Computed values

* hexagonal tantalum disilicide (P6/mmm, #191): DFT-LDA (remark: doubtful) electronic density of states near the Fermi level (within about 0.2 eV) 0.403 states/eV per atom, ⟨vF⟩ 8.979 10⁵ m/s
* tetragonal Li₄CaN₂ (I4₁/amd, #141), in the Li₄SrN₂ lattice: DFT (PBE) calculated bandgap energy 1.11 eV
* EuLuCuS3 (Cmcm): PBE+U V/N 21.1 Å3/atom
* trigonal Ga₃P₂Sb (P3m1, #156), (0001)-plane biaxial strain: -1%: r2SCAN meta-GGA V/N 22.6 Å3/atom
* tetragonal K₂CuFeH₆ (P4/mmm, #123): PET-OMat-S (machine-learned potential) V/N 11.3 Å3/atom
* MnNi2Si (Fm-3m): DFT (PBE) electronic density of states near the Fermi level (within about 0.2 eV) 0.684 states/eV per atom, ⟨vF⟩ 3.920 10⁵ m/s, spin polarization around the Fermi energy -30.65 %, maximum local spin moment 3.179 μB
* AgH2AlCO5 (Imma): HSE06@PBE calculated bandgap energy 4.43 eV
* fluorite CdF2 (Fm-3m): GW (G0W0 from LDA) calculated lowest direct band-gap energy E_dir 6.354 eV [measured: smallest direct gap = 8.4 eV]
* orthorhombic W₃MoSe₄Te₄ (Pmm2, #25), uniaxial strain ∥ [001]: +2%, transverse dimensions constant: DFT (PBEsol) (remark: doubtful) conduction-band effective mass 0.47 m_0
* orthorhombic Mn₅Co₃N₂ (Pmm2, #25), +2.4% [010]/[100] shear strain: PET-OMat-S (machine-learned potential) E(ε) − E(0) 1.222 meV per atom, shear component of the stress tensor 1.544 GPa
* rhombohedral Ga₂TeSe (R3m, #160): PBE+D3(BJ) (remark: doubtful) density 5.269 g/cm3, lattice constant c 24.33 angstrom
* orthorhombic HfZrTi₂Si₄ (Pmmm, #47), at p = 12 GPa: r2SCAN meta-GGA longest Hf–neighbour distance in the first coordination sphere 2.831 angstrom, (V − V0)/V0 -8.032 %